DFT results

## C14 Laves phase NbFe$_{2}$ in P6$_{3}$/mmc
r²SCAN results
spin moment of Fe: 2.61 μB

## FeBr$_{2}$ in P$\bar{3}$m1
HSE results
spin moment of Fe: 3.64 μB
lab value: ordered moment 4.4 μB (CdI2-type, for Fe)

## SrFe$_{2}$As$_{2}$ in I4/mmm
r2SCAN+D4 results
spin moment of Fe: 2.84 μB
lab value: ordered moment 0.94 μB (for Fe)

## terbium iron garnet (Tb$_{3}$Fe$_{5}$O$_{12}$)
r²SCAN results
remark: 4f moments left out
spin moment of Fe: 3.83 μB